Simulation summary

| crystal | space group | case | theory | calculated minimum direct band gap [eV] | lab value |
|---|---|---|---|---|---|
| aluminium oxide (Al$_{2}$O$_{3}$) | Pnnm | (010) slab, slab thickness = 14.6 Å | HSE06@PBE | 4.944 | bulk Al2O3 (R-3c): band gap = 9.6 eV (XPS valence edge plus core-level electron energy loss onset) |